Computed values

At the DFT-PBE level, half-Heusler IrSnTi shows a mean atomic volume of 19.9 Å³ per atom.
At the DFT-PBE level, Rh$_{7}$Sn$_{6}$Tm$_{4}$ (Im$\bar{3}$m) shows a density of 10.53 g/cm3 and a total density of states (TDOS) at E$_{F}$ of 0.49 per eV per atom.
At the DFT-PBE level, IInK$_{2}$O$_{6}$ (Fm$\bar{3}$m) shows a formation energy per atom of -1.03 eV/atom.
At the DFT (r2SCAN) level, Ti2MnH6 (Fm-3m) shows a net magnetization of 0.31 μB per atom.
According to DFT (r2SCAN), Ag$_{3}$F$_{8}$ (C2/m) has a formation energy per atom of -1.20 eV/atom.
According to PBEsol+DMFT at 600 K, paramagnetic, CoRh2O4 (Fd-3m) has a largest unscreened (instantaneous) local moment along one axis within DMFT of 2.89 μ_B, a largest persistent on-site moment along one axis in the paramagnetic DMFT solution of 2.9 μ_B and a DMFT band gap in the paramagnetic phase of 2.0 eV.
According to r2SCAN+U, LiNiO$_{2}$ (Pmmn) has a density of 4.85 g/cm3 and an E$_{hull}$ (compound itself excluded from the hull) of 8 meV/atom. As measured, LiNiO2 (R-3m) has a density of 4.8 g/cm³.
According to DFT (r2SCAN), C49 Si$_{2}$Ti (Cmcm) has an incompressibility of 135 GPa. Experiment gives Si2Ti (Fddd) a bulk modulus of 148.9 GPa (single crystal, Hill average of Nakamura's measured elastic constants).
At the DFT (r2SCAN) level, LiSrAs (P-6m2) shows a density of 3.89 g/cm3, an E$_{hull}$ (compound itself excluded from the hull) of 90 meV/atom and a crystal binding energy relative to isolated atoms of 3.20 eV/atom.
At the DFT (r2SCAN) level, KPtO2 (P2/m) shows a net magnetization of 0.00 μB per atom.
According to DFT-PBE, LiMgFeF6 (P42nm) has a formation energy per atom of -2.80 eV/atom.
According to DFT (r2SCAN), Sr5MnO7 (P4/mmm) has a formation energy per atom of -2.86 eV/atom.